{"formula": "Th3P4-type La3Se4", "case": "P replacing Se, P doping level: 12.5%", "xc": "r²SCAN+D4", "density of states within about 0.4 eV of the Fermi level [states/eV per atom]": 0.561}
{"formula": "Sn3Si2", "sg": "Imm2", "xc": "GGA-PBEsol", "formation energy [eV per atom]": 0.11}
{"formula": "Ir3Sc3Ge2Si", "sg": "P31m, No. 157", "xc": "HSE", "density of states within about 0.4 eV of the Fermi level [states/eV per atom]": 0.228}
{"formula": "magnesium molybdate (MgMoO4)", "sg": "C2/c, No. 15", "case": "freestanding sheet, layer count 2", "xc": "HISS", "calculated band gap [eV]": 5.52, "experiment": "bulk MgMoO4 (C2/m): band gap = 4.97 eV (single crystal, optical absorption edge)"}
{"formula": "LaIr2GaGe", "sg": "P4/nmm", "case": "(100) surface, 8.4 Å film", "xc": "HSE", "remark": "doubtful: it includes the strain energy of another functional's geometry", "surface energy [J/m²]": 1.46}
{"formula": "Cu4Ni2Pt", "sg": "R3m, No. 160", "xc": "EAM (force field)", "shear modulus (Hill average) [GPa]": 54.81, "Young's modulus (Hill average) [GPa]": 145.5, "elastic constant C11 [GPa]": 235.5, "elastic constant C12 [GPa]": 106.5, "elastic constant C13 [GPa]": 81.28, "elastic constant C33 [GPa]": 254.5}
{"formula": "TeO3", "sg": "P6322", "case": "neutral O vacancy, 48-atom cell, O-rich", "xc": "MACE-MPA-0 (machine-learned potential)", "formation energy [eV]": 1.26}
{"formula": "NbTi4CN4(001) surface", "sg": "I4/mmm, No. 139", "case": "film thickness 10.6 Å", "xc": "HSE", "work function [eV]": 2.67}
{"formula": "Sr3AsSb", "sg": "Pmmn, No. 59", "xc": "mBEEF", "remark": "doubtful: it includes the strain energy of another functional's geometry", "formation energy [eV per atom]": -1.20}
{"formula": "Ni2PdCo3(110) surface", "sg": "P4/mmm, No. 123", "case": "film thickness 3.5 Å", "xc": "HISS", "remark": "doubtful: the cells may be in different spin or electronic states, so their differences needn't come from the stated change", "density of states within about 0.2 eV of the Fermi level [states/eV per atom]": 0.158, "largest spin moment on one atom [μB]": 2.516}
{"formula": "Mn3Zr3Ge2Si(10-10) surface", "sg": "P-62m, No. 189", "case": "film thickness 17.0 Å", "xc": "GGA-PBEsol", "work function [eV]": 3.64}
{"formula": "Au3Ba2Si", "sg": "Pmm2, No. 25", "case": "Ga replacing Au (next to 2 Si), site fraction 1/12", "xc": "DFT-LDA", "density of states within about 0.4 eV of the Fermi level [states/eV per atom]": 0.524}
{"formula": "PdPb3O4", "sg": "I4/mmm, No. 139", "xc": "GGA-PBEsol", "volume [Å³ per atom]": 15.7}
{"formula": "Ni3Co3Fe2", "sg": "P-1, No. 2", "case": "Pt replacing Fe, site fraction 1/8", "xc": "GGA-PBEsol", "density of states within about 0.4 eV of the Fermi level [states/eV per atom]": 1.171, "spin polarisation near the Fermi level [%]": -49.28, "net spin moment of the cell [μB]": 44.73, "largest spin moment on one atom [μB]": 2.422}
{"formula": "AlTa2ZrC2", "sg": "P6_3/mmc, No. 194", "xc": "DFT-LDA", "density of states within about 0.4 eV of the Fermi level [states/eV per atom]": 0.290}
{"formula": "CdMgSSe", "sg": "Cm, No. 8", "case": "neutral O interstitial, 36-atom cell, μi = μi(pure element)", "xc": "MACE-MPA-0 (machine-learned potential)", "formation energy [eV]": -0.89}
{"formula": "Pd12PtCuVTa", "sg": "Immm, No. 71", "xc": "r²SCAN+SOC", "remark": "doubtful: it includes the strain energy of another functional's geometry", "energy of mixing from V2CuPtPd12 and Ta2CuPtPd12 in the I4/mmm structure [meV/atom]": 1.393}
{"formula": "Ag2ZnIn2S5", "sg": "Cm", "case": "(010) surface, 4.0 Å film", "xc": "optPBE-vdW", "remark": "doubtful: it includes the strain energy of another functional's geometry", "surface energy [J/m²]": 0.42}
{"formula": "NiCo3(11-20) surface", "sg": "R-3m, No. 166", "case": "film thickness 6.1 Å", "xc": "GGA-PBEsol", "surface energy [J/m²]": 2.87}
{"formula": "Mo8Ti(010) surface", "sg": "C2/m, No. 12", "case": "film thickness 6.6 Å", "xc": "MACE-MPA-0 (machine-learned potential)", "surface energy [J/m²]": 2.81}
{"formula": "TaTiSi2", "sg": "R-3m", "xc": "GGA-PBEsol", "density of states within about 0.2 eV of the Fermi level [states/eV per atom]": 0.603, "mean Fermi velocity [10⁵ m/s]": 4.054}
{"formula": "Mg2Cd3S2Se3", "sg": "Cm", "case": "Ag substituting for Mg (next to 1 S and 3 Se), 1 in 6", "xc": "PBEsol+D3(BJ)", "calculated widest gap near the Fermi level [eV]": 1.230, "calculated gap between filled and empty levels [eV]": 0.000}
{"formula": "Pd4TiZrHf2Ge8", "sg": "I4mm, No. 107", "xc": "vdW-DF", "calculated band gap [eV]": 0.00}
{"formula": "Pt6CaB2(10-11) surface", "sg": "P6/mmm, No. 191", "case": "film thickness 7.2 Å", "xc": "GGA-PBEsol", "surface energy [J/m²]": 1.89}